According to DFT-PBEsol, 21R-SiC (space group R3m) has a length of lattice vector a of 3.081 Å, a cell length c of 52.89 Å, a mass per unit volume of 3.216 g cm⁻³, an avg. NN distance rNN of 1.886 Å, a shortest Si–neighbor distance in the first coordination shell of 1.885 Å and a maximum distance from Si to its first-shell neighbors of 1.894 Å. When it is measured, a = 3.079, c = 52.88 Å (21R). When SiC (phase not stated) is measured, the density is 3.2 g/cm³ (fiber).
According to DFT-r2SCAN, Ba4Zn2PNAs2 (space group Pm) has a length of lattice vector a of 7.346 Å, a unit-cell parameter b of 4.293 Å, a cell length c of 9.564 Å, a mass per unit volume of 5.032 g cm⁻³, an avg. NN distance rNN of 2.502 Å and a cell angle beta (conventional cell) of 106.8 °.
According to DFT-r2SCAN, PbMoF6 (space group R-3m) has a length of lattice vector a of 7.279 Å, a cell length c of 7.237 Å, a mass per unit volume of 6.257 g cm⁻³, an avg. NN distance rNN of 2.050 Å and a shortest interatomic distance involving Pb of 2.670 Å.
According to DFT-r2SCAN, Ta2Nb7 (space group C2/m) (at 2 GPa) has a length of lattice vector a of 13.69 Å, a unit-cell parameter b of 4.644 Å, a cell length c of 5.420 Å, a mass per unit volume of 10.47 g cm⁻³ and an avg. NN distance rNN of 2.820 Å.
At the r2SCAN+D3(BJ) level, NbPt3S3Se5 (space group P3m1) (under uniaxial strain of +1.5% in the [0001] direction) shows a length of lattice vector a of 3.593 Å, a cell length c of 22.51 Å, a mass per unit volume of 7.717 g cm⁻³, an avg. NN distance rNN of 2.479 Å, a shortest S–neighbor distance in the first coordination shell of 2.409 Å and a maximum distance from S to its first-shell neighbors of 2.410 Å.
At the DFT-PBEsol level, PdBr2 (palladium dibromide) (space group Pa-3) shows a length of lattice vector a of 6.385 Å, a mass per unit volume of 6.792 g cm⁻³ and an avg. NN distance rNN of 2.610 Å. Experiment gives PdBr2 (monoclinic P2_1/c, P21/c) a density of 5.35 g/cm³ (pyknometry).
At the DFT-r2SCAN level, Cu2MnGeSe4 (space group Pmn21) shows a length of lattice vector a of 7.986 Å, a unit-cell parameter b of 6.832 Å, a cell length c of 6.554 Å, a mass per unit volume of 5.299 g cm⁻³ and an avg. NN distance rNN of 2.414 Å. Experimentally, Cu2MnGeSe4 (Pmn21) has a = 7.996 Å (on the paper's own axes) and a density of 5.26 g/cm³ (orthorhombic, calculated from lattice parameters).
At the DFT-r2SCAN level, BaTiSe3 (space group P63/mmc) (+2% uniaxial strain along [0001]) shows a length of lattice vector a of 7.062 Å, a cell length c of 6.176 Å, a mass per unit volume of 5.256 g cm⁻³, an avg. NN distance rNN of 2.759 Å, a shortest Ba–neighbor distance in the first coordination shell of 3.531 Å and a maximum distance from Ba to its first-shell neighbors of 3.694 Å. Experiment gives unstrained BaTiSe3 (2H-BaNiO3 type, P63/mmc) a = 7.054, c = 6.033 Å.
According to DFT-r2SCAN, TiW2Mo4Al (space group R3m) (-1% uniaxial strain along [0001]) has a length of lattice vector a of 4.478 Å, a cell length c of 42.97 Å, a mass per unit volume of 11.04 g cm⁻³, an avg. NN distance rNN of 2.669 Å, a shortest Mo–neighbor distance in the first coordination shell of 2.635 Å and a maximum distance from Mo to its first-shell neighbors of 3.190 Å.
According to DFT-PBEsol, KTlO (space group C2/m) (under uniaxial strain of -1.2% in the [010] direction) has a length of lattice vector a of 12.89 Å, a unit-cell parameter b of 3.561 Å, a cell length c of 6.259 Å, a mass per unit volume of 6.287 g cm⁻³, an avg. NN distance rNN of 2.448 Å and a shortest Tl–neighbor distance in the first coordination shell of 2.352 Å. In experiments on KTlO (C2/m), a = 12.91, b = 3.625, c = 6.283 Å (on the paper's own axes).
At the DFT-r2SCAN level, HfRhP (space group Pnma) ((001) in-plane biaxial strain of +1.5%) shows a length of lattice vector a of 6.549 Å, a unit-cell parameter b of 3.824 Å, a cell length c of 7.296 Å, a mass per unit volume of 11.35 g cm⁻³, an avg. NN distance rNN of 2.501 Å and a shortest Rh–neighbor distance in the first coordination shell of 2.413 Å.
At the DFT-HSE06 level, Cu2CdSiSe2Te2 (space group C2) shows a length of lattice vector a of 12.78 Å, a unit-cell parameter b of 5.961 Å, a cell length c of 5.945 Å, a mass per unit volume of 5.574 g cm⁻³, an avg. NN distance rNN of 2.445 Å and a cell angle beta (conventional cell) of 116.4 °.
At the DFT-r2SCAN level, V5Se4 (space group I4/m) shows a length of lattice vector a of 9.274 Å, a cell length c of 3.339 Å, a mass per unit volume of 6.599 g cm⁻³, an avg. NN distance rNN of 2.484 Å, a shortest Se–neighbor distance in the first coordination shell of 2.465 Å and a maximum distance from Se to its first-shell neighbors of 2.638 Å.
At the DFT-PBEsol level, Rb2VF4 (space group I4/mmm) (parallel magnetic moments) shows a length of lattice vector a of 4.146 Å, a cell length c of 13.71 Å, a mass per unit volume of 4.196 g cm⁻³ and an avg. NN distance rNN of 2.274 Å.
At the DFT-PBEsol level, CrVO4-type PVO4 (space group Cmcm) (spins parallel) shows a length of lattice vector a of 5.207 Å, a unit-cell parameter b of 7.812 Å, a cell length c of 6.277 Å, a mass per unit volume of 3.796 g cm⁻³ and an avg. NN distance rNN of 1.607 Å. Experimentally, PVO4 (Cmcm) has a = 5.232, b = 7.774, c = 6.285 Å (diffraction, on the paper's own axes).
At the DFT-PBEsol level, double perovskite Ba2CdWO6 (at p = 3 GPa) shows a length of lattice vector a of 8.275 Å, a mass per unit volume of 7.816 g cm⁻³, an avg. NN distance rNN of 2.149 Å, a shortest W–neighbor distance in the first coordination shell of 1.915 Å, a maximum distance from W to its first-shell neighbors of 1.915 Å and a (V − V0)/V0 of -2.084 %.
At the DFT-HSE06 level, AgIn2F7 (space group R-3m) shows a length of lattice vector a of 3.826 Å, a cell length c of 32.13 Å, a mass per unit volume of 5.754 g cm⁻³, an avg. NN distance rNN of 2.184 Å, a shortest Ag–neighbor distance in the first coordination shell of 2.531 Å and a maximum distance from Ag to its first-shell neighbors of 2.808 Å.
At the DFT-r2SCAN level, Ba2CuF6 (space group I4/mmm) shows a length of lattice vector a of 4.170 Å, a cell length c of 15.39 Å, a mass per unit volume of 5.612 g cm⁻³ and an avg. NN distance rNN of 2.243 Å.
According to DFT-HSE06, K3MnO4 (potassium manganate(V)) (space group I-42m) has a length of lattice vector a of 6.528 Å, a cell length c of 7.015 Å, a mass per unit volume of 2.624 g cm⁻³ and an avg. NN distance rNN of 2.069 Å. When it is measured, a = 5.9, c = 8.01 Å (β, powder, X-ray diffraction). When K3MnO4 (phase not stated) is measured, the density is 2.78 g/cm³.
At the r2SCAN+rVV10 level, AgSnGaF6 (space group P3) (+1.5% biaxial strain in the (0001) plane) shows a length of lattice vector a of 5.645 Å, a cell length c of 4.300 Å, a mass per unit volume of 5.743 g cm⁻³, an avg. NN distance rNN of 2.030 Å, a shortest Sn–neighbor distance in the first coordination shell of 2.375 Å and a maximum distance from Sn to its first-shell neighbors of 2.482 Å.
At the DFT-PBEsol level, Ta2RhAuCo2Cd2 (space group P-4m2) shows a length of lattice vector a of 4.117 Å, a cell length c of 14.37 Å, a mass per unit volume of 13.70 g cm⁻³, an avg. NN distance rNN of 2.695 Å, a shortest Co–neighbor distance in the first coordination shell of 2.633 Å and a maximum distance from Co to its first-shell neighbors of 2.911 Å.
At the DFT-PBEsol level, K2MnCl4Br2 (space group I4/mmm) (under uniaxial strain of +2.4% in the [001] direction) shows a length of lattice vector a of 6.863 Å, a cell length c of 10.05 Å, a mass per unit volume of 3.050 g cm⁻³, an avg. NN distance rNN of 2.555 Å, a shortest Br–neighbor distance in the first coordination shell of 2.443 Å and a maximum distance from Br to its first-shell neighbors of 2.443 Å.
At the DFT-r2SCAN level, V5Co (space group Cmmm) shows a length of lattice vector a of 2.948 Å, a unit-cell parameter b of 12.34 Å, a cell length c of 4.155 Å, a mass per unit volume of 6.891 g cm⁻³, an avg. NN distance rNN of 2.508 Å and a shortest Co–neighbor distance in the first coordination shell of 2.496 Å.
At the DFT-r2SCAN level, TlSe-type indium(II) telluride (under uniaxial strain of +0.8% in the [001] direction) shows a length of lattice vector a of 8.579 Å, a cell length c of 7.269 Å, a mass per unit volume of 6.019 g cm⁻³, an avg. NN distance rNN of 3.034 Å, a shortest Te–neighbor distance in the first coordination shell of 2.834 Å and a maximum distance from Te to its first-shell neighbors of 2.834 Å. Measurements on unstrained InTe (I4/mcm) find a density of 6.29 g/cm³ (298 K). Measurements on unstrained InTe (TlSe type (B37), I4/mcm) find a = 8.42, c = 7.12 Å.